DFT results

| Compound | Symmetry | Case | Method | Calculated direct gap E$_{g}$,dir [eV] | measured |
|---|---|---|---|---|---|
| trigonal ordered Sn$_{0.2}$Si$_{0.8}$C | P3m1, #156 | [1$\bar{1}$00] axis strained uniaxially by +1% | HSE06@PBE | 3.482 | - |
| TiGeC2 | P63mc | at 6 GPa | HSE06 | 2.204 | - |
| InGa3O6 | Cm | +1% biaxial strain in the (010) plane, other dimensions held | HSE06@PBE | 3.367 | In0.5Ga1.5O3 (alloy, monoclinic beta-Ga2O3 type (dominant), C2/m): band gap = 4.55 eV (film) |
| galena (lead monosulfide) | - | [110] axis strained uniaxially by +4.5% | PBE | 0.454 | unstrained PbS (rocksalt, Fm-3m): smallest direct gap = 0.41 eV (300 K, direct) |
| rhombohedral BaHgO$_{2}$ | R$\bar{3}$m, #166 | ε = +2.4% along [1$\bar{1}$00], all other strain components zero | LDA | 3.034 | - |
| Ga2PAs | P3m1 | +3% shear strain between [11-20] and [1-100] | HSE06@PBE | 1.494 | GaP0.5As0.5 (alloy, F-43m): smallest direct gap = 2.04 eV (polycrystal, 1e+17 carriers per cm³, 300 K, electroreflectance) |
| Cd4S3Se | P3m1 | - | PBEsol | 0.726 | - |
| Li3PS4 | I-42m | +2% uniaxial strain along [110] | GW (G0W0@PBE) | 4.704 | - |
| HfW2O6 | C2 | - | PBE | 0.536 | - |
| cubic perovskite sodium metaniobate | - | - | HSE06@PBE | 4.310 | NaNbO3 (Pbcm): smallest direct gap = 4.45 eV (295 K, spectroscopic ellipsometry) |
| rhombohedral Li$_{5}$NCl$_{2}$ | R$\bar{3}$m, #166 | [1$\bar{1}$00] axis strained uniaxially by +1.5% | HSE06 | 3.160 | - |
| trigonal ordered Ga$_{0.625}$Al$_{0.375}$Se | P3m1, #156 | shear strain of +2.25% between the [1$\bar{1}$00] and [0001] directions | PBE+D3(BJ) | 1.216 | - |
| zinc-blende ZnS | F-43m | +0.5% biaxial strain in the (111) plane | LDA | 2.338 | unstrained ZnS (β, zincblende, F-43m): band gap = 3.84 eV |
| monoclinic YInGa$_{2}$Al$_{2}$Sb$_{6}$ | Cm, #8 | - | HSE06@PBE | 0.859 | - |
| anti-CdCl2-type dicesium oxide | - | +2.4% (0001) biaxial strain | HSE06@PBE | 2.920 | unstrained Cs2O (R-3m): smallest direct gap = 2.2 eV (powder, 4.2 K, optical absorption) |
| cubic diamond (carbon) | - | [001] axis strained uniaxially by +3% | PBEsol | 5.229 | unstrained C (diamond, Fd-3m): smallest direct gap = 7.3 eV (298 K) |
| Sc2Ge2Te5 | P-3m1 | - | r2SCAN+rVV10 | 0.739 | - |
| trigonal AgCuCl$_{2}$ | P3m1, #156 | +2.4% biaxial strain parallel to (0001), zero out-of-plane strain | LDA | 0.155 | - |
| monoclinic Sn$_{2}$CSiO$_{8}$ | C2, #5 | +3% (100) biaxial strain | HSE06@PBE | 4.223 | - |
| cubic titanium(IV) oxide | Fm$\bar{3}$m, #225 | same cell size and shape as ZrO$_{2}$ | GW (G0W0@PBE) | 2.263 | unstrained TiO2 (anatase, I41/amd): smallest direct gap = 3.5 eV |
| perovskite caesium calcium fluoride | - | - | HSE06@PBE | 9.041 | - |
| tetragonal MgZn$_{2}$Te$_{3}$ | P$\bar{4}$m2, #115 | shear strain of +6.75% between the [100] and [001] directions | GLLB-SC | 2.279 | - |
| monoclinic Ge$_{2}$In$_{2}$STe$_{4}$ | Cm, #8 | - | HSE03 | 0.709 | - |
| WMoO6 | P21 | -2.25% uniaxial strain along [010], other dimensions held | HSE06@PBE | 3.230 | - |
| rhombohedral La$_{2}$ScAlO$_{6}$ | R$\bar{3}$, #148 | - | HSE06 | 6.192 | - |
| tetragonal CsTlClBr | P4mm, #99 | - | r2SCAN | 3.332 | - |
| rhombohedral ordered ZnS$_{0.5}$Se$_{0.5}$ | R3m, #160 | - | B3LYP | 2.991 | - |
| orthorhombic ordered LiTa$_{0.5}$Nb$_{0.5}$O$_{3}$ | Amm2, #38 | - | AM05 | 3.407 | - |
| cubic strontium titanium trioxide | - | +1.5% (111) biaxial strain | GW (G0W0@PBE) | 3.461 | unstrained SrTiO3 (Pm-3m): smallest direct gap = 3.85 eV (spectroscopic ellipsometry at room temperature) |
| rock-salt NaCl | Fm-3m | -1% uniaxial strain along [001] | PBE | 5.218 | unstrained NaCl (rock-salt, Fm-3m): band gap = 8.5 eV (approximate) |
| YSnSbS$_{4}$ | - | two-dimensional structure | r2SCAN | 1.139 | - |
| hexagonal ordered Cd$_{0.8}$Hg$_{0.2}$Se | P6$_{3}$mc, #186 | - | PBE0@PBE | 1.585 | - |